Calculated properties

Crystal & Space group & experimental value & Functional & Remark & Result \\
\hline
Ba2 Cd1 O5 Sn1 & Ima2 & - & hybrid DFT (HSE06) & - & calculated minimum vertical gap between the valence and conduction bands 2.49 eV \\
O32 Ti13 Zn6 & R3 & - & r2SCANh & - & calculated minimum vertical gap between the valence and conduction bands 4.52 eV; density 4.34 g cm⁻³; E$_{compound}$ − E$_{competing}$ phases 32 meV atom⁻¹ \\
Ag3 F6 Sr1 & Cmmm & - & hybrid DFT (HSE06) & - & calculated minimum vertical gap between the valence and conduction bands 1.43 eV \\
Mo1 O3 & R3c & Mo1 O3 (orthorhombic alpha-Mo1 O3, Pnma): smallest direct gap = 3.2 eV (nanostructure, diffuse reflectance spectroscopy) & r2SCAN+U & - & calculated minimum vertical gap between the valence and conduction bands 2.07 eV \\
Cs1 Mg1 Tb1 Te3 & Cmcm & - & hybrid DFT (HSE06) & 4f levels left out & calculated minimum vertical gap between the valence and conduction bands 2.47 eV \\
Cu1 Ge1 P1 Se1 & Pca2$_{1}$ & - & hybrid DFT (HSE06) & - & calculated minimum vertical gap between the valence and conduction bands 1.18 eV; bandgap calculated with spin–orbit coupling (SOC) 0.99 eV \\
olivine-type CaMnGeO$_{4}$ & - & - & r2SCAN+U & - & calculated minimum vertical gap between the valence and conduction bands 2.45 eV \\
Mg4 Ni3 O8 & Cmmm & - & hybrid DFT (HSE06) & - & calculated minimum vertical gap between the valence and conduction bands 2.45 eV; density 4.66 g cm⁻³; E$_{compound}$ − E$_{competing}$ phases 25 meV atom⁻¹ \\
Cs2 Se3 Sn1 & C2/m & - & hybrid DFT (HSE06) & - & calculated minimum vertical gap between the valence and conduction bands 2.80 eV; bandgap calculated with spin–orbit coupling (SOC) 2.75 eV \\
Al3 As1 S3 & Pmm2 & - & hybrid DFT (HSE06) & - & calculated minimum vertical gap between the valence and conduction bands 2.74 eV \\
Nd2Se3 & Pnma & Nd2Se3 (I-43d): band gap = 1.6 eV & HSE06+D3 & 4f levels left out & calculated minimum vertical gap between the valence and conduction bands 0.97 eV; bandgap calculated with spin–orbit coupling (SOC) 0.81 eV \\
Co1 F6 Mn1 Pb1 & R3 & - & hybrid DFT (HSE06) & - & calculated minimum vertical gap between the valence and conduction bands 4.67 eV; density 5.20 g cm⁻³; E$_{compound}$ − E$_{competing}$ phases 51 meV atom⁻¹ \\
O8 P2 V3 & P2$_{1}$/c & - & hybrid DFT (HSE06) & - & calculated minimum vertical gap between the valence and conduction bands 3.34 eV; density 3.37 g cm⁻³; E$_{compound}$ − E$_{competing}$ phases 72 meV atom⁻¹ \\
Al1 La1 O6 W1 & P$\bar{3}$1c & - & hybrid DFT (HSE06) & - & calculated minimum vertical gap between the valence and conduction bands 4.65 eV \\
Cd1 Cl1 H1 O1 & R3m & - & hybrid DFT (HSE06) & - & calculated minimum vertical gap between the valence and conduction bands 4.16 eV \\
O5 V2 & P4/nmm & O5 V2 (Pmmn): smallest direct gap = 2.3 eV (powder, diffuse reflectance) & hybrid DFT (HSE06) & - & calculated minimum vertical gap between the valence and conduction bands 2.58 eV; E$_{compound}$ − E$_{competing}$ phases 33 meV atom⁻¹ \\
B2 La1 O6 Sc1 & R$\bar{3}$ & - & hybrid DFT (HSE06) & - & calculated minimum vertical gap between the valence and conduction bands 6.66 eV \\
NaCaHO & Cm & - & hybrid DFT (HSE06) & - & calculated minimum vertical gap between the valence and conduction bands 5.03 eV \\
Al3 C3 Dy1 & Pbca & - & hybrid DFT (HSE06) & 4f levels left out & calculated minimum vertical gap between the valence and conduction bands 0.52 eV; bandgap calculated with spin–orbit coupling (SOC) 0.51 eV \\
Y2IrO6 & P21/c & - & hybrid DFT (HSE06) & - & calculated minimum vertical gap between the valence and conduction bands 1.85 eV \\
Gd2 Lu1 O10 Si2 Y1 & P$\bar{1}$ & - & hybrid DFT (HSE06) & - & calculated minimum vertical gap between the valence and conduction bands 6.59 eV \\
B2 Be2 O5 & C2 & - & hybrid DFT (HSE06) & - & calculated minimum vertical gap between the valence and conduction bands 8.54 eV; density 3.23 g cm⁻³; E$_{compound}$ − E$_{competing}$ phases 113 meV atom⁻¹ \\
Al1 Ba1 La1 O6 Ti1 & P4/nmm & - & hybrid DFT (HSE06) & - & calculated minimum vertical gap between the valence and conduction bands 4.40 eV; bandgap calculated with spin–orbit coupling (SOC) 4.39 eV \\
Ca1 Mg1 Te2 & I4$_{1}$/amd & - & hybrid DFT (HSE06) & - & calculated minimum vertical gap between the valence and conduction bands 2.21 eV; bandgap calculated with spin–orbit coupling (SOC) 1.80 eV \\
Cu1 Ga1 O8 Rb1 Sb2 & Pm & - & hybrid DFT (HSE06) & - & calculated minimum vertical gap between the valence and conduction bands 2.78 eV \\
Li2 O6 Ta1 V1 & R3 & - & hybrid DFT (HSE06) & - & calculated minimum vertical gap between the valence and conduction bands 3.98 eV; bandgap calculated with spin–orbit coupling (SOC) 3.85 eV \\
Al1 Ca3 Li4 N6 P1 & P2/m & - & hybrid DFT (HSE06) & - & calculated minimum vertical gap between the valence and conduction bands 3.24 eV \\
Al4 Ca1 O16 Si4 Sn1 & P$\bar{3}$ & - & r2SCAN+rVV10 & - & calculated minimum vertical gap between the valence and conduction bands 4.42 eV \\
Na1 S4 Si1 Sr4 & P$\bar{4}$2m & - & hybrid DFT (HSE06) & - & calculated minimum vertical gap between the valence and conduction bands 1.10 eV; bandgap calculated with spin–orbit coupling (SOC) 0.70 eV \\
Al2 N6 W3 & Cm & - & hybrid DFT (HSE06) & - & calculated minimum vertical gap between the valence and conduction bands 1.91 eV; bandgap calculated with spin–orbit coupling (SOC) 1.53 eV \\
vaterite LuBO3 & C2/c & - & hybrid DFT (HSE06) & - & calculated minimum vertical gap between the valence and conduction bands 7.49 eV \\
Be1 Li1 Mg1 Sc1 Se5 Zn1 & Pc & - & DFT (r2SCAN) & - & calculated minimum vertical gap between the valence and conduction bands 1.80 eV \\